DFT results

At the r2SCAN meta-GGA level, Sc2In in P63/mmc (-3.6% biaxial strain in the (10-10) plane) shows a volume of 22 Å³ per atom.
At the DFT (PBE) level, ordered Sn$_{0.5}$Ge$_{0.25}$Si$_{0.25}$ in No. 25 (-1% uniaxial strain parallel to [001]) shows a longest distance from Ge to its first shell of neighbours of 2.673 Å and a mean transverse strain of 0.302 %.
At the DFT-LDA level, ordered In$_{0.25}$Ga$_{0.75}$Sb$_{0.75}$As$_{0.25}$ in No. 156 shows a density of states within about 0.2 eV of the Fermi level of 0.057 states/eV per atom.
According to r2SCAN meta-GGA, YB2 in P6/mmm (on the lattice of ScB2) has a bulk modulus of 300 GPa.
At the DFT (PBEsol) level, ordered CuGa$_{0.5}$In$_{0.5}$O$_{2}$ in No. 164 shows a shear modulus (Hill average) of 43.61 GPa, a Young's modulus (Hill average) of 119.0 GPa, an elastic constant C11 of 188.2 GPa, an elastic constant C12 of 86.27 GPa and an elastic constant C13 of 110.7 GPa.
At the DFT (PBEsol) level, ZrTi2N3 in P2/m (+2.4% uniaxial strain along [010], other dimensions held) shows a density of states within about 0.4 eV of the Fermi level of 0.419 states/eV per atom, an energy relative to the unstrained cell of 8.387 meV/atom and a uniaxial stress, positive in tension of 11.03 GPa.
According to DFT (PBEsol), Zn$_{2}$MgTe$_{3}$ in No. 44 has a lowest optical phonon at the zone centre (negative if imaginary) of 48.84 cm⁻¹, a mean electronic relative permittivity of 7.694 and a long-wavelength refractive index (mean over directions) of 2.774.
At the r²SCAN+D4 level, AgHF2 in R-3m shows a lowest optical phonon at the zone centre (negative if imaginary) of 118.3 cm⁻¹.
According to r²SCAN+rVV10, As$_{2}$Te$_{2}$S in No. 160 has an electron effective mass of 0.10 electron masses.
At the PET-OMAD-S (machine-learned potential) level, AlGa$_{2}$N$_{3}$ in No. 156 (P3m1-ordered, unlike-pair fraction 17%) shows a formation energy of -0.9 eV per atom.
According to DFT (PBE), Ni$_{4}$FeYSe$_{8}$ in No. 216 (at a pressure of 3 GPa) has a density of states within about 0.4 eV of the Fermi level of 0.617 states/eV per atom, a spin polarisation near the Fermi level of 28.85 % and a largest spin moment on one atom of 2.752 μB.
According to r2SCAN meta-GGA, ordered CdSnAs$_{0.5}$P$_{1.5}$ in No. 7 has an energy relative to the C2 order of 30.35 meV/atom.
Experiment gives unstrained ZnGaInO4 (R-3m) a band gap of 3.5 eV (single crystal). At the HSE03 level, ZnGaInO$_{4}$ in No. 160 ((0001)-plane biaxial strain: -0.75%) shows a theoretical smallest direct gap of 2.567 eV.
According to DFT (PBEsol), ordered Zr$_{2}$Ga$_{0.5}$Al$_{0.5}$C in No. 187 has a formation energy of -0.8 eV per atom.
At the DFT (PBE) level, Cd2SSe in Pm (-1.5% uniaxial strain along [100], other dimensions held) shows an electron effective mass of 0.10 electron masses.
Experiment gives RuSrO3 (Pnma) a net moment of 0.324 μB/atom (roughly, extrapolated to 0 K, by SQUID magnetometry, on a single crystal). According to DFT (PBE), cubic RuSrO$_{3}$ in No. 221 has a magnetic moment of 0.4 μB per atom.